DFT results

* CsRbBr2 [P-3m1]: B3PW91 theoretical energy gap 6.07 eV
* nickel antimonide [P6$_3$/mmc], at the lattice parameters of PdSb: r2SCAN theoretical energy gap 0.00 eV
* silver chloride [F$\bar{4}$3m], uniaxial strain ∥ [110]: +3%, transverse dimensions constant: PBE theoretical energy gap 1.31 eV [measured: unstrained AgCl (Fm-3m): band gap = 3.0 eV]
* BaGa$_2$As$_2$ [P2$_1$/c], P = 4.5 GPa: HSE03 (remark: doubtful: the k-points may have missed a band edge, or a crossing of bands) theoretical energy gap 1.56 eV